compound, symmetry, case, method, remark, calculated smallest direct gap [eV], observed
ScNbO4, Cmmm, shear strain of +4.5% between the [001] and [100] directions, DFT-r2SCAN, -, 2.543, "unstrained ScNbO4 (monoclinic wolframite-type, P2/c): band gap = 4.8 eV (powder, UV-vis diffuse reflectance)"
cubic double perovskite Cs2AgInBr6, -, under 4.5 GPa pressure, PBE0, -, 1.807, "Cs2AgInBr6 (Fm-3m) at ambient pressure: optical gap = 2.36 eV (powder, diffuse reflectance)"
CO2, P42/mnm, -, DFT (LDA), -, 0.680, -
HfZrO4, P21/m, +1% uniaxial strain along [100], HSE06@PBE, -, 6.403, -
WCrO6, Pm, -, DFT-HSE06, -, 3.815, -
ZrI4, P2/c, -, GLLB-SC, -, 3.103, -
Ga4Al2PAs5, Cm, +3% (100) biaxial strain, PBE0@PBE, -, 1.783, -
MoSeTe, P-6m2, -, optB88-vdW, -, 0.339, -
ordered AlP0.5As0.5, R3m, under 0.5 GPa pressure, DFT-HSE06, -, 2.957, -
YAlGa2N4, I-4, "ε = +1.6% along [001], all other strain components zero", HSE06@PBE, -, 3.602, -
InGaPAs, Pm, -1.5% (100) biaxial strain, HSE06@PBE, -, 1.094, -
WZrS4, -, "ultrathin sheet, uniaxial strain of +0.5% in the sheet plane, transverse to the shortest primitive vector", GFN1-xTB (tight binding), -, 0.347, -
CsBiF6, R-3, +5.4% shear strain between [1-100] and [0001], DFT-PBE, doubtful: the cell may not be fully relaxed, 2.900, -
MgTiO3, P4mm, -, DFT-PBE, -, 3.170, MgTiO3 (R-3): band gap = 3.7 eV (298 K)
YLaAl2O6, P-3m1, -, DFT (LDA), -, 3.550, -
wurtzite BP, -, uniaxial [11-20] strain of +3%, DFT (LDA), -, 2.347, "BP (F-43m): smallest direct gap = 4.25 eV (film, photo- and electroreflectance)"